DFT results

formula; symmetry; case; theory; remark; result; experiment
shandite-type Ni3Tl2S2; -; -; GGA-PBEsol; -; DOS within ~0.2 eV of EF 0.617 states/eV per atom; -
lanthanum aluminum gallium oxide (La2AlGaO6); R-3, no. 148; 10 GPa; GGA-PBE; doubtful; directional harmonic mean hole mass ⟨1/mh*⟩⁻¹ 1.278 m₀; -
tungsten thallium oxide (W3TlO9); P6mm, no. 183; -3.6% equibiaxial strain in (10-10); GGA-PBE; doubtful; E_strained − E_unstrained 59.09 meV/atom; -
potassium metaantimonate; Pnma, no. 62; -2.4% equibiaxial strain in (100); r²SCAN; -; computed minimum vertical band gap 0.337 eV; -
B1 barium sulfide; -; 1.5 GPa; GGA-PBE; -; average volume per atom 32.3 Å³ per atom; BaS (Fm-3m) at ambient pressure: volume = 32.58 Å³/atom (diffraction)
indium aluminum oxide (InAlO3); P63/mmc, no. 194; 4.5 GPa; GGA-PBEsol; -; (V − V0)/V0 -2.154 %; -
tin platinum sulfide (SnPtS4); -; isolated sheet, ε_biax = -1% in plane; PW91; -; E_vac − E_VBM 6.12 eV; -
RuW7; Im-3m; -; DFT-LDA; -; average volume per atom 15.2 Å³ per atom; -
iridium cobalt nickel silicide (IrCoNi2Si4); Pm, no. 6; same cell size and shape as IrPtNi2Si4; BLYP; -; DOS within ~0.2 eV of EF 0.391 states/eV per atom; -
cubic LaAlO3; Pm-3m; +1.6% biaxial strain in the (001) plane, other dimensions held; PBEsol+D3(BJ); doubtful; directional harmonic mean hole mass ⟨1/mh*⟩⁻¹ 0.882 m₀; -
Ta2Nb3C2N3; Amm2, no. 38; +1% equibiaxial strain in (001); GGA-PBE; -; average volume per atom 11.3 Å³ per atom; -
SrHfO3; Cmcm; -; MACE-MPA-0 (machine-learned potential); -; average volume per atom 13.9 Å³ per atom; -